{"compound": "MoSiC2", "space_group": "P6_3mc", "method": "DFT-PBEsol", "a [Å]": 3.092, "length of lattice vector c [Å]": 11.10}
{"compound": "Al2LuScO6", "space_group": "P-3m1", "system": "F(O) (site 1 of 3), 1 out of 18", "method": "DFT-r2SCAN", "a [Å]": 3.307, "length of lattice vector c [Å]": 11.54, "mean separation between the doped site and its nearest neighbour (NN) [Å]": 1.885, "lattice volume change on a per-atom basis [%]": 1.121}
{"compound": "Ga2NP", "space_group": "P3m1", "method": "DFT-PBEsol", "a [Å]": 3.503, "length of lattice vector c [Å]": 5.841}
{"compound": "MgZrInC", "space_group": "P-6m2", "method": "DFT-r2SCAN", "a [Å]": 3.378, "length of lattice vector c [Å]": 14.89}
{"compound": "MgCu2-type Fe2Y", "system": "Lu(Y), 1 out of 8", "method": "DFT-PBE", "a [Å]": 7.245, "average nearest-neighbor distance at the 16-coordinate dopant site [Å]": 3.021, "lattice volume change on a per-atom basis [%]": -0.697}
{"compound": "rock-salt PbSe", "space_group": "Fm-3m", "system": "Cl substituting for Se, 1 in 16", "method": "DFT-PBE", "a [Å]": 6.225, "average nearest-neighbor distance at the 6-coordinate dopant site [Å]": 3.207, "lattice volume change on a per-atom basis [%]": 0.347}
{"compound": "2H-ScCuO2", "space_group": "P6_3/mmc", "method": "DFT-PBEsol", "a [Å]": 3.199, "length of lattice vector c [Å]": 11.36, "volumetric mass density [g/cc]": 4.635, "⟨dNN⟩ [Å]": 1.898, "minimum atomic pair distance r_min [Å]": 1.829, "expt.": "a = 3.218, c = 11.405 Å (250 K, diffraction)"}
{"compound": "ScTaC2", "space_group": "R-3m", "system": "Nb substituting for Ta, 1 in 7", "method": "DFT-PBEsol", "a [Å]": 3.173, "length of lattice vector c [Å]": 15.78, "average nearest-neighbor distance at the 6-coordinate dopant site [Å]": 2.217, "lattice volume change on a per-atom basis [%]": 0.021}
{"compound": "Y2GaN3", "space_group": "P3m1", "method": "DFT-PBEsol", "a [Å]": 3.607, "length of lattice vector c [Å]": 16.67}
{"compound": "beta-GaAlO3", "space_group": "C2/m", "system": "Zn(Al), 16.7% Zn doping", "method": "DFT-PBE", "a [Å]": 12.38, "length of lattice vector b [Å]": 3.046, "length of lattice vector c [Å]": 5.785, "average nearest-neighbor distance at the 4-coordinate dopant site [Å]": 1.939, "lattice volume change on a per-atom basis [%]": 1.823}
{"compound": "TiBeCTe", "space_group": "R3m", "method": "DFT-PBEsol", "a [Å]": 3.323, "length of lattice vector c [Å]": 18.77, "volumetric mass density [g/cc]": 5.454, "⟨dNN⟩ [Å]": 2.026, "minimum atomic pair distance r_min [Å]": 1.872}
{"compound": "ZnMg2O3", "space_group": "I4/mmm", "system": "Li(Mg), 25% Li doping, +1.6% biaxial strain in the (001) plane", "method": "DFT-PBEsol", "a [Å]": 3.044, "length of lattice vector c [Å]": 12.29, "average nearest-neighbor distance at the 6-coordinate dopant site [Å]": 2.141, "lattice volume change on a per-atom basis [%]": -1.883}
{"compound": "ordered In0.75Ga0.25P", "space_group": "R3m", "system": "Se(P) (site 2 of 4), 25% Se doping", "method": "DFT-r2SCAN", "a [Å]": 4.251, "length of lattice vector c [Å]": 39.81, "average nearest-neighbor distance at the 4-coordinate dopant site [Å]": 2.589, "lattice volume change on a per-atom basis [%]": 6.679}
{"compound": "AlIn2As2Sb", "space_group": "P3m1", "system": "Si(Sb), (0001) biaxial strain ε∥ = -1.6% (ordered-cell indexing), 1 of 4 sublattice sites", "method": "DFT-PBEsol", "a [Å]": 4.240, "length of lattice vector c [Å]": 10.62, "average nearest-neighbor distance at the 4-coordinate dopant site [Å]": 2.551, "lattice volume change on a per-atom basis [%]": -0.685}
{"compound": "Y3LaSe4", "space_group": "Pm-3m", "method": "DFT-r2SCAN", "a [Å]": 5.856}
{"compound": "Zr2InN", "space_group": "P63/mmc", "method": "DFT-r2SCAN", "a [Å]": 3.291, "length of lattice vector c [Å]": 14.92, "expt.": "a = 3.27, c = 14.83 Å (MAX phase)"}
{"compound": "NiHfSi", "space_group": "I-4m2", "system": "Ga(Si), (001) biaxial strain ε∥ = -0.75% (ordered-cell indexing), 1 of 8 sublattice sites", "method": "DFT-PBE", "a [Å]": 4.059, "length of lattice vector c [Å]": 5.852, "average nearest-neighbor distance at the 4-coordinate dopant site [Å]": 2.545, "lattice volume change on a per-atom basis [%]": 0.623}
{"compound": "Al2NiCo", "space_group": "Pmm2", "method": "DFT-PBE", "a [Å]": 2.693, "length of lattice vector b [Å]": 3.655, "length of lattice vector c [Å]": 5.047, "volumetric mass density [g/cc]": 5.735, "⟨dNN⟩ [Å]": 2.453, "minimum atomic pair distance r_min [Å]": 2.445}
{"compound": "rutile-type ZrO2", "system": "(001) biaxial strain, ε∥ = +1%", "method": "DFT-PBEsol", "a [Å]": 4.902, "length of lattice vector c [Å]": 3.223}
{"compound": "ordered Ge0.125Si0.875", "space_group": "P-43m", "system": "P(Ge), 1 out of 8", "method": "DFT-PBE", "a [Å]": 5.497, "average nearest-neighbor distance at the 4-coordinate dopant site [Å]": 2.366, "lattice volume change on a per-atom basis [%]": -0.628}
{"compound": "Zn2Hg3MgO6", "space_group": "P3m1", "method": "rVV10", "a [Å]": 3.402, "length of lattice vector c [Å]": 17.95}
{"compound": "ZrSnS4", "space_group": "Imma", "method": "DFT (LDA)", "a [Å]": 7.192, "length of lattice vector b [Å]": 7.201, "length of lattice vector c [Å]": 10.29}
{"compound": "γ-P3N5", "space_group": "Imm2", "system": "Si(P) (4-fold site), 1 out of 12", "method": "DFT-r2SCAN", "a [Å]": 2.624, "length of lattice vector b [Å]": 12.90, "length of lattice vector c [Å]": 4.440, "average nearest-neighbor distance at the 4-coordinate dopant site [Å]": 1.694, "lattice volume change on a per-atom basis [%]": 0.960}
{"compound": "ordered W0.5Mo0.5SSe", "space_group": "P3m1", "system": "Te(Se) (site 1 of 4), 1 out of 16", "method": "PBE+D3(BJ)", "a [Å]": 3.218, "length of lattice vector c [Å]": 24.99, "average nearest-neighbor distance at the 3-coordinate dopant site [Å]": 2.694, "lattice volume change on a per-atom basis [%]": 0.774}